DFT results

α-B in R-3m / GW (G₀W₀@PBE) / theoretical direct band gap: 2.252 eV; vs observed: B (amorphous): smallest direct gap = 2.08 eV (298 K, onset of direct absorption, tentative assignment, 0.37 um film, optical absorption)
Ca3AsBi in Pm-3m / r2SCAN+rVV10 / theoretical direct band gap: 0.382 eV
α-cristobalite silica in P4_12_12 / DFT-LDA / theoretical direct band gap: 5.632 eV; vs observed: SiO2 (P42/mnm): optical gap = 8.75 eV (single crystal, 290 K, optical absorption threshold)
Al3InN4 in Pm-3m, -1% uniaxial strain along [110] / SCAN / theoretical direct band gap: 4.149 eV
InGaAl3Sb5 in Imm2 / revPBE+D3(BJ) / theoretical direct band gap: 0.688 eV
calcite-type magnesium carbonate, +2% biaxial strain in the (0001) plane / GLLB-SC / theoretical direct band gap: 8.939 eV
Pb2SnTiO6 in P4mm / GW (G₀W₀@PBE) / theoretical direct band gap: 3.800 eV
3C-gallium phosphide / DFT (PBE) / theoretical direct band gap: 1.577 eV; vs observed: smallest direct gap = 2.89 eV
scheelite-type SrMoO4 in I41/a / DFT (PBE) / theoretical direct band gap: 3.693 eV
HfZrCl8 in P2, at 2 GPa / HSE06 hybrid DFT / theoretical direct band gap: 4.664 eV
CdZnTe2 in P3m1 / B3LYP / theoretical direct band gap: 1.867 eV
cesium thallium trichloride in Fm-3m / HSE06@PBE / theoretical direct band gap: 2.337 eV
alpha-GaPO4 in P3121, +2% biaxial strain in the (0001) plane, other dimensions held / HSE06@PBE / theoretical direct band gap: 6.337 eV; vs observed: unstrained GaPO4 (P3121): band gap = 7.1 eV
SrAl2ZrO6 in P4/mmm / DFT (PBEsol) / theoretical direct band gap: 2.335 eV
Pb2HfTiSe6 in Pmm2 / DFT (PBE) / theoretical direct band gap: 0.607 eV
TaNbO5 in Cm / HSE06@PBE / theoretical direct band gap: 4.833 eV